Simulation summary

TiCrB$_{3}$ (No. 63)
functional: DFT-r2SCAN
volume: 8.5 Å³ per atom

Y$_{2}$CuO$_{4}$ (No. 64)
functional: DFT-HSE06
volume: 12.5 Å³ per atom

Sc$_{3}$WO$_{6}$ (No. 146)
functional: r2SCAN+U
volume: 12.0 Å³ per atom

Sc10Ti13N27 (C2/m)
functional: DFT-r2SCAN
volume: 11.0 Å³ per atom

Co$_{2}$IrO$_{4}$ (No. 58)
functional: r2SCAN+U
volume: 11.2 Å³ per atom

Ga$_{4}$AlAs$_{5}$ (No. 119)
functional: DFT-r2SCAN
volume: 22.8 Å³ per atom

SrMn$_{2}$Co$_{2}$AlGe$_{2}$Si (No. 99)
functional: DFT-r2SCAN
volume: 15.7 Å³ per atom

SiAs2S5 (C2)
functional: r2SCAN+rVV10
volume: 25.5 Å³ per atom

La3NbS5 (Amm2)
functional: r2SCAN+rVV10
volume: 22.8 Å³ per atom

CoNi2B2 (C2/m)
functional: DFT-r2SCAN
volume: 8.3 Å³ per atom

BiRuO$_{4}$ (No. 15)
functional: r2SCAN+rVV10
volume: 12.2 Å³ per atom

HfGe$_{3}$ (No. 51)
functional: DFT-r2SCAN
volume: 20.9 Å³ per atom

ZrV$_{2}$O$_{6}$ (No. 12)
functional: r2SCAN+U
volume: 10.8 Å³ per atom

lithium nickel oxide (LiNiO$_{2}$) (No. 9)
functional: r2SCAN+U
volume: 8.5 Å³ per atom

NbV$_{3}$Cr$_{4}$Al$_{4}$ (No. 164)
functional: DFT-PBEsol
volume: 13.6 Å³ per atom

CuSc$_{2}$TaN$_{4}$ (No. 194)
functional: DFT-r2SCAN
volume: 13.4 Å³ per atom

Ni3AlSn (Pm)
functional: DFT-r2SCAN
volume: 13.5 Å³ per atom

Y$_{2}$ScBi$_{2}$Te (No. 194)
functional: DFT-r2SCAN
volume: 29.6 Å³ per atom

Zn$_{4}$InP$_{5}$ (No. 2)
functional: r2SCAN+rVV10
volume: 19.6 Å³ per atom

ScOs$_{2}$Sb (No. 225)
functional: DFT-r2SCAN
volume: 16.2 Å³ per atom

Ru$_{2}$AgP$_{3}$ (No. 6)
functional: r2SCAN+rVV10
volume: 14.8 Å³ per atom

YRuO$_{4}$ (No. 14)
functional: DFT-HSE06
volume: 11.9 Å³ per atom

magnesium telluride (MgTe) (No. 164)
functional: r2SCAN+rVV10
volume: 30.7 Å³ per atom
measured: MgTe (P63mc): volume = 32.42 Å³/atom (diffraction)

Ni$_{3}$PdPt$_{2}$ (No. 123)
functional: DFT-r2SCAN
volume: 13.1 Å³ per atom